Computed values

| Crystal | Space group | Case | Functional | Result | experiment |
|---|---|---|---|---|---|
| KLi(OH)2·H2O | Cc | - | r²SCAN+rVV10 | theoretical band gap 5.1 eV | - |
| Sr3Sc2O5Cl2 | Cmmm | - | HSE06 | ΔEf -3.2 eV/atom | - |
| RhVO4 | P-421m | - | r²SCAN | mean atomic volume 10 Å³/atom | - |
| CdMn3O4 | I-42m | - | r²SCAN+U | ΔEf -1.8 eV/atom | - |
| BaB2O4 | Imma | - | r²SCAN | ΔEf -2.8 eV/atom | - |
| NaGeTaO5 | C2/c | - | PBE | mass per unit volume 5.53 g/cm3; E_compound − E_competing phases -24 meV per atom; cohesive energy 5.85 eV/atom | - |
| ScNbO4 | I41md | - | HSE06 | theoretical band gap 4.2 eV | ScNbO4 (monoclinic wolframite-type, P2/c): band gap = 4.8 eV (powder, UV-vis diffuse reflectance) |
| RbAu3S2 | P-3m1 | - | DD-r²SCANH with spin-orbit coupling | energy by which the lowest direct gap exceeds the band gap with the DD-r2SCANH functional 0.22 eV | - |
| Co9Ni7H4 | R3m | - | r²SCAN | mean atomic volume 9 Å³/atom | - |
| LuCu5S4 | P21/m | - | HSE06 | net magnetic moment μ 0.0 Bohr magnetons per atom | - |
| LiPd4Cd3 | P4/mmm | no spin | r²SCAN | rigidity modulus 39 GPa; Young's modulus E 104 GPa | - |
| SrRh3Cu2 | P6/mmm | - | r²SCAN | net magnetic moment μ 0.0 Bohr magnetons per atom | - |
| Na2HfSe3 | C2/m | - | HSE06+D3 | net magnetic moment μ 0.0 Bohr magnetons per atom | - |
| Hf2NbO5N | Pc | - | HSE06 | mean atomic volume 11 Å³/atom | - |
| Na2BaSn | P63mc | - | HSE06 | ΔEf -0.4 eV/atom | - |
| Ag2PbSiS4 | I-42m | - | r²SCAN | mean atomic volume 22 Å³/atom | - |
| rock-salt CdSe | - | - | HSEsol | theoretical lowest direct bandgap 1.91 eV; mass per unit volume 7.17 g/cm3; E_compound − E_competing phases 121 meV per atom | CdSe (P63mc): band gap = 1.74 eV (300 K); CdSe (hexagonal, P63mc): density = 5.655 g/cm³ (single crystal, 298 K) |
| antipolar orthorhombic ZrO2 | - | - | r²SCAN+rVV10 | mean atomic volume 11 Å³/atom | ZrO2 (P21/c): volume = 11.73 Å³/atom (298 K, diffraction) |
| MgMnVTe3 | P-6m2 | - | r²SCAN+rVV10 | maximum on-site magnetic moment 4.44 μB | - |
| Ba2TeS3 | Pmc21 | - | r²SCAN+rVV10 | ΔEf -1.6 eV/atom | - |
| V2(PO4)N | Fdd2 | - | r²SCAN+rVV10 | E_compound − E_competing phases 119 meV per atom | - |
| RbTl2WO3F3 | R3 | - | r²SCAN+rVV10 | mean atomic volume 18 Å³/atom | - |
| BaMnGe | P4/nmm | - | r²SCAN | rigidity modulus 23.3 GPa; Young's modulus E 56 GPa | - |
| ScTiSi | P-62m | - | PBE | mass per unit volume 3.72 g/cm3; E_compound − E_competing phases 55 meV per atom; cohesive energy 5.29 eV/atom; density of states at the Fermi level 1.34 per eV per atom | - |
| TlCrSe2 | R-3m | - | r²SCAN | theoretical band gap 0.0 eV | - |
| Na2RhTeO6 | R3 | - | r²SCAN | ΔEf -1.4 eV/atom | - |
| Rb5K5Cd3O8 | Cm | - | r²SCAN | ΔEf -1.2 eV/atom | - |
| Ta3As2Te2 | R3m | - | r²SCAN+rVV10 | mass per unit volume 10.59 g/cm3; E_compound − E_competing phases 34 meV per atom; cohesive energy 5.69 eV/atom; density of states at the Fermi level 0.40 per eV per atom | - |
| KBaMgF5 | P4/nmm | - | HSE06 | theoretical lowest direct bandgap 8.33 eV | - |
| Y12Ru2Cu3Ag2 | Imm2 | treated as non-magnetic | r²SCAN | mean atomic volume 25 Å³/atom | - |
| MgMnO2(OH)2 | Pm | - | r²SCAN | rigidity modulus 100 GPa; Young's modulus E 242 GPa | - |
| CeZr2GeO8 | I-42m | - | r²SCAN | mean atomic volume 12 Å³/atom | - |